formula	symmetry	system	method	incompressibility [GPa]	experiment
GaO3Sc	#221	-	DFT-PBEsol	120	-
Co3MoNi3Ta	#6	-	EAM (force field)	134	-
V6CN2	P312	-	SevenNet-0 (machine-learned potential)	234	-
Al2AsBi2In	#8	-	DFT-PBE	42	-
γ-indium monoselenide	-	-	PBEsol+D3(BJ)	35	bulk modulus 24 GPa (3-layer polytype, single crystal, single-crystal X-ray diffraction under pressure)
H2KO3PSe	#8	-	SevenNet-l3i5+D3(BJ) (machine-learned potential)	24	-
CNVZr	#123	fixed ZrNbCN cell	MACE-MPA-0 (machine-learned potential)	175	-
GeSSe	#156	-	PET-MAD-S 1.6+D3(BJ) (machine-learned potential)	39	-